Q: What does LDA give for Cu3Au-type HfPt<sub>3</sub> (-0.75% biaxial strain parallel to (001)) (remark: without LO-TO splitting)?
A: The highest zone-center phonon frequency is 179 cm⁻¹.

Task: estimate the PBEsol result for AlB<sub>5</sub>P<sub>5</sub>As in Pm, no. 6 (under uniaxial strain of -1% in the [010] direction) (remark: without LO-TO splitting).
Answer: highest zone-center phonon frequency 754 cm⁻¹

In the lab, unstrained SnO2 (rutile, P42/mnm) shows a highest zone-centre phonon of 776 cm⁻¹ (B2g Raman).
Q: What does r²SCAN give for tetragonal rutile SnO<sub>2</sub> (+1.5% biaxial strain parallel to (100)) (remark: without LO-TO splitting)?
A: The highest zone-center phonon frequency is 752 cm⁻¹.

Task: estimate the PBEsol result for Rb<sub>2</sub>K<sub>3</sub>AgO<sub>2</sub>Te in Pmm2, no. 25 (+2% biaxial strain parallel to (100)) (remark: without LO-TO splitting).
Answer: highest zone-center phonon frequency 518 cm⁻¹

Q: What does rVV10 give for LiSO3F in C2/m (+1.5% biaxial strain in the (001) plane, other dimensions held) (remark: without LO-TO splitting)?
A: The highest zone-center phonon frequency is 1260 cm⁻¹.

Q: What does r²SCAN give for SrCu<sub>2</sub>O<sub>2</sub> in I4<sub>1</sub>/amd, no. 141 (+0.5% biaxial strain parallel to (001)) (remark: without LO-TO splitting)?
A: The highest zone-center phonon frequency is 614 cm⁻¹.

Task: estimate the PET-OMat-S (machine-learned potential) result for CrAg<sub>3</sub>S<sub>4</sub> in P-43m, no. 215 (remark: without LO-TO splitting).
Answer: highest zone-center phonon frequency 375 cm⁻¹

Q: What does PBEsol give for Ba<sub>2</sub>SrZn<sub>2</sub> in P-3m1, no. 164 (remark: without LO-TO splitting)?
A: The highest zone-center phonon frequency is 119 cm⁻¹.

Task: estimate the PBEsol result for Hf<sub>2</sub>AlC MAX phase in P6<sub>3</sub>/mmc, no. 194 (remark: without LO-TO splitting).
Answer: highest zone-center phonon frequency 614 cm⁻¹

Task: estimate the PBEsol result for antifluorite Mg<sub>2</sub>C (under biaxial strain of +2.25% in the (110) plane, other dimensions fixed) (remark: without LO-TO splitting).
Answer: highest zone-center phonon frequency 392 cm⁻¹

Task: estimate the PBEsol result for beta-Y<sub>2</sub>Si<sub>2</sub>O<sub>7</sub> (-2% biaxial strain parallel to (001)) (remark: without LO-TO splitting).
Answer: highest zone-center phonon frequency 1086 cm⁻¹

Experimentally, Ge (Fd-3m) has a highest zone-centre phonon of 300 cm⁻¹ (at room temperature, by Raman spectroscopy, on intrinsic Ge).
Task: estimate the PET-OMAD-S (machine-learned potential) result for Ge in Cmcm, no. 63 (remark: without LO-TO splitting).
Answer: highest zone-center phonon frequency 289 cm⁻¹

Task: estimate the r²SCAN+D3(BJ) result for HgGaCl<sub>4</sub> in P-1, no. 2 (remark: without LO-TO splitting).
Answer: highest zone-center phonon frequency 393 cm⁻¹

Experiment gives unstrained SiO2 (P42/mnm) a highest zone-centre phonon of 966.2 cm⁻¹ (Raman).
Task: estimate the r²SCAN result for SiO2 in P6322 (+2.4% uniaxial strain along [0001]) (remark: without LO-TO splitting).
Answer: highest zone-center phonon frequency 1213 cm⁻¹

Task: estimate the r²SCAN result for VPbO<sub>2</sub> in R-3m, no. 166 (under uniaxial strain of -2% in the [11-20] direction) (remark: doubtful: the cells may be in different spin or electronic states, so their differences needn't come from the stated change; without LO-TO splitting).
Answer: highest zone-center phonon frequency 524 cm⁻¹

Task: estimate the PBEsol result for BaSrZn2Ge2 in P-3m1 (remark: without LO-TO splitting).
Answer: highest zone-center phonon frequency 204 cm⁻¹

Task: estimate the HSE06 result for Cs<sub>2</sub>NaCdF<sub>6</sub> in Fm-3m, no. 225 (+1.2% biaxial strain parallel to (001)) (remark: without LO-TO splitting).
Answer: highest zone-center phonon frequency 452 cm⁻¹

Task: estimate the r²SCAN result for La2SnTe in R-3m (remark: without LO-TO splitting).
Answer: highest zone-center phonon frequency 134 cm⁻¹

Q: What does GAM give for VRh<sub>2</sub>Ni in P4/mmm, no. 123 (remark: without LO-TO splitting)?
A: The highest zone-center phonon frequency is 267 cm⁻¹.

Task: estimate the PET-OMAD-S (machine-learned potential) result for In<sub>3</sub>PAs<sub>2</sub> in Imm2, no. 44 (remark: without LO-TO splitting).
Answer: highest zone-center phonon frequency 309 cm⁻¹

Task: estimate the r²SCAN result for BeZn<sub>3</sub>S<sub>4</sub> in P-43m, no. 215 (under uniaxial strain of +1.6% in the [001] direction) (remark: without LO-TO splitting).
Answer: highest zone-center phonon frequency 487 cm⁻¹

Task: estimate the LDA result for LaAlSeS in Pm, no. 6 (+1.6% biaxial strain parallel to (001)) (remark: without LO-TO splitting).
Answer: highest zone-center phonon frequency 319 cm⁻¹

Task: estimate the PBEsol result for WTi5C3N3 in P4mm (remark: without LO-TO splitting).
Answer: highest zone-center phonon frequency 648 cm⁻¹

Task: estimate the PBEsol result for Hf<sub>5</sub>Te in C2/m, no. 12 (remark: without LO-TO splitting).
Answer: highest zone-center phonon frequency 147 cm⁻¹

Task: estimate the PBEsol result for SrPtAs<sub>2</sub>O<sub>8</sub> in C2/m, no. 12 (keeping the BaPtAs<sub>2</sub>O<sub>8</sub> lattice) (remark: without LO-TO splitting).
Answer: highest zone-center phonon frequency 880 cm⁻¹

Task: estimate the optB88-vdW result for WAl<sub>2</sub> in Cmcm, no. 63 (at 6 GPa) (remark: without LO-TO splitting).
Answer: highest zone-center phonon frequency 421 cm⁻¹

When unstrained Ca2CuO3 (Immm) is measured, the highest zone-centre phonon is 670 cm⁻¹ (powder, FTIR transmission).
Task: estimate the HSE06 result for Ca<sub>2</sub>CuO<sub>3</sub> in Immm, no. 71 (ε = -3% along [100], all other strain components zero) (remark: without LO-TO splitting).
Answer: highest zone-center phonon frequency 649 cm⁻¹

Task: estimate the HSE12s result for Nb<sub>5</sub>Cr in Cmmm, no. 65 (remark: without LO-TO splitting).
Answer: highest zone-center phonon frequency 271 cm⁻¹

Q: What does r²SCAN give for BaPdZn<sub>2</sub>Ge in Imm2, no. 44 (at 2 GPa) (remark: without LO-TO splitting)?
A: The highest zone-center phonon frequency is 208 cm⁻¹.

Task: estimate the LDA result for alpha-Ti (under uniaxial strain of +1% in the [11-20] direction) (remark: without LO-TO splitting).
Answer: highest zone-center phonon frequency 210 cm⁻¹

Q: What does r²SCAN give for HfNb2MoO6 in R3 (on the lattice of HfV2MoO6) (remark: doubtful: the cells may be in different spin or electronic states, so their differences needn't come from the stated change; without LO-TO splitting)?
A: The highest zone-center phonon frequency is 670 cm⁻¹.

Q: What does r²SCAN give for GaNbO<sub>4</sub> in C2/m, no. 12 (+3% biaxial strain parallel to (010)) (remark: without LO-TO splitting)?
A: The highest zone-center phonon frequency is 873 cm⁻¹.